Crystal  Space group  Case  Method  Remark  Average volume per atom [Å^3/atom]  measured
Ca₄Ag₄Bi₃Sb  I4mm  -  HISS  -  26.8  -
Sn₂PtTe₆  P3̄m1  -  rev-vdW-DF2  -  29.0  -
SrAg2SiO3Se  P1  -  PBEsol  doubtful: it relaxed to a cell whose proportions differ from the given one's by over 8%  16.8  -
TiMo₃S₆Te₂  P3m1  biaxially strained by +1.6% in the (0001) plane  rev-vdW-DF2  -  20.2  -
ZrTiSe₂H₂Br₂  R3m  biaxially strained by -2.25% in the (0001) plane  HSE06+D3  -  17.3  -
YRuAu  Imma  -  r2SCAN  -  19.1  -
MgIn₂Ga  I4̄m2  -  LDA  -  21.7  -
As  P42/mnm  -  r2SCAN+D3(BJ)  -  22.5  As (R-3m): volume = 21.30 Å³/atom (4 K, diffraction)
Nb₈V  I4/mmm  -  PET-OMat-S (machine-learned potential)  -  17.8  -
Y4AuAsSe2  Cmmm  -  PBEsol  -  23.7  -
CdHg₃S₄  Fmm2  -  PET-OMAD-S (machine-learned potential)  -  25.2  -
Ni₄CuSe₈  F4̄3m  -  r2SCAN  doubtful: the cells may be in different spin or electronic states, so their differences needn't come from the stated change  19.1  -
ZnLuAlTe4  I-4  -  AM05  -  33.5  -
AuIn₃Sb₂Te₂  P4̄m2  -  PBEsol  -  33.7  -
Au₄Ga₃Pb₃  P3m1  -  r2SCAN  -  23.2  -
C₄H₆N₆S₃  C2/c  -  SevenNet-0+D3(BJ) (machine-learned potential)  -  11.0  -
PbZn₇S₇Se  P3m1  -  PBEsol  -  20.9  -
CaNiN  P4/mmm  -  r2SCAN  -  14.9  CaNiN (P42/mmc): volume = 14.98 Å³/atom (diffraction)
VNi5  Cmmm  -  N12  -  10.7  -
Ga₅PAs₃Sb  Imm2  -  r2SCAN  -  23.4  -
Ba3ZnSe4  R-3c  -0.8% uniaxial strain along [0001]  r2SCAN  -  32.6  -
L12 VCo₃  -  biaxially strained by +1% in the (111) plane  r2SCAN  -  10.7  unstrained VCo3 (P6/mmm): volume = 11.21 Å³/atom (diffraction)
C₁₆F₈I₂  P2₁/c  P = 2 GPa  PET-MAD-S 1.6+D3(BJ) (machine-learned potential)  -  13.4  C16F8I2 (P21/c) at ambient pressure: volume = 15.33 Å³/atom (123 K, diffraction)
GaB4As3PSb  P1  -1% biaxial strain in the (100) plane  SevenNet-l3i5+D3(BJ) (machine-learned potential)  -  15.0  -
Sn₅Ge₃O₈  P4mm  -  rev-vdW-DF2  -  16.6  -
MoS₂  P6̄m2  biaxially strained by +1.5% in the (0001) plane  PET-OMat-S+D3(BJ) (machine-learned potential)  -  18.3  unstrained MoS2 (R3m): volume = 17.68 Å³/atom (diffraction)
Ba₂Sc₂O₅  Pbam  P = 2 GPa  rigid-ion Morse (force field)  -  15.5  -
ZrPdAuIn  F4̄3m  biaxially strained by -2% in the (111) plane  MACE-MPA-0 (machine-learned potential)  -  18.6  -
Ba2Sr2Se3Te  Pmmm  -  r2SCAN  -  35.9  -
MoSe₂  P6̄m2  P = 2 GPa  rev-vdW-DF2  -  20.2  -
Ba₅Ga₅Sn  P6̄m2  biaxially strained by +1.2% in the (0001) plane  r2SCAN  -  31.9  -
FeCo₂Ge  P4/mmm  biaxially strained by -0.8% in the (001) plane  PBEsol  -  11.3  -